Q: What does LDA give for a sheet of BiAsSe2Te (2L, parallel, top-layer Te over bottom-layer Bi) (remark: doubtful)?
A: The ionization energy is 5.79 eV.

Q: What does r2SCAN give for La3Pb in Pm-3m?
A: The volume is 32.8 Å³/atom.

Task: estimate the r²SCAN+D3(BJ) result for ordered Si0.5Ge0.5S2 in #57 ((2+2) SL).
Answer: hole mass (harmonic mean over directions) 1.650 m_e

Q: What does rigid-ion Morse (force field) give for ordered Mg0.5Zn0.5Sn0.5Si0.5O3 in #146 ((1+1) SL)?
A: The elastic constant C44 is 89.70 GPa, the highest zone-centre vibration of the computed cell is 862.9 cm⁻¹, the Poisson's ratio (Hill average) is 0.305, the longitudinal speed of sound in a polycrystal is 7.825 km/s, the transverse speed of sound in a polycrystal is 4.147 km/s and the elastic Debye temperature is 641.7 K.

Q: What does PBEsol give for half-Heusler ZrNiGe?
A: The energy of formation is -0.85 eV/atom.

Task: estimate the SevenNet-l3i5 (machine-learned potential) result for WGeSi in #107.
Answer: volume 14.5 Å³/atom

Q: What does r2SCAN give for ordered Ge0.5Si0.5O2 in #31 (remark: doubtful: it includes the strain energy of another functional's geometry)?
A: The energy of formation is -2.36 eV/atom.

Q: What does PBE give for Fe2CoRhN in #123 ((2+2) SL)?
A: The energy of formation is 0.02 eV/atom.

Q: What does PBE give for PdAuCu2Sn4 in P2/m (1 + 1 superlattice)?
A: The density of states within about 0.4 eV of the Fermi level is 0.385 states/eV per atom.

Task: estimate the PBEsol result for ordered Cd0.5Hg0.5As2 in #22 ((1+1) SL).
Answer: energy of formation 0.02 eV/atom

Task: estimate the PBE result for CoIr in R-3m (2 + 2 superlattice).
Answer: density 16.05 g/cm³, mean distance to the nearest neighbour 2.536 Å, lattice constant a 2.669 Å, lattice constant c 25.26 Å, mean distance from Ir to its 12 nearest neighbours 2.677 Å and mean distance from Co to its 12 nearest neighbours 2.603 Å

Q: What does LDA give for a sheet of GeSb2Te4 (untwisted bilayer, Te over a subsurface Te site of the other layer) (remark: doubtful)?
A: The work function is 4.23 eV.

Q: What does LAK give for ordered NiSe0.5S0.5 in #160 ((2+2) SL)?
A: The density of states within about 0.4 eV of the Fermi level is 0.512 states/eV per atom.

Q: What does r²SCAN+rVV10 give for Ir2Cu3Ni3 in #13 ((2+2) SL) (remark: doubtful: it includes the strain energy of another functional's geometry)?
A: The energy of formation is 0.11 eV/atom.

Task: estimate the LDA result for a sheet of HfSe2 (double layer, interlayer rotation 180°, Se–Se eclipsed across the interface).
Answer: ionization energy 5.55 eV

Q: What does PBEsol give for ordered CsI0.5Br0.5 in #51 ((2+2) SL)?
A: The volume is 42.3 Å³/atom.

Task: estimate the r2SCAN result for ordered Ta0.5Nb0.5W2 in #65 ((1+1) SL).
Answer: density of states within about 0.4 eV of the Fermi level 0.461 states/eV per atom

Q: What does PBE give for ordered Hf0.5Zr0.5N in #187?
A: The energy of formation is -1.71 eV/atom.

Q: What does PBEsol give for ordered Mg0.25Cd0.25Zn0.5O in #6 ((1+1) SL)?
A: The energy of formation is -1.66 eV/atom.

Q: What does rSCAN give for Pb4GeCSn2 in P3m1 (1 + 1 superlattice)?
A: The density of states within about 0.4 eV of the Fermi level is 0.400 states/eV per atom.

Experimentally, Pd (Fm-3m) has a volume of 14.71 Å³/atom (diffraction).
Q: What does MACE-MPA-0 (machine-learned potential) give for fcc Pd?
A: The volume is 15.5 Å³/atom.

Q: What does LDA give for ordered NbMo1.5W1.5 in #166 ((2+2) SL)?
A: The volume is 15.7 Å³/atom.

Task: estimate the HSE06@PBE result for a sheet of ordered In0.5Ga0.5Se0.5Te0.5 (remark: doubtful).
Answer: electron affinity 4.21 eV

Q: What does PBE give for ordered In0.5Al0.25Ga0.25P0.5As0.5 in #6 ((1+1) SL)?
A: The mean electron mass is 0.04 m_e.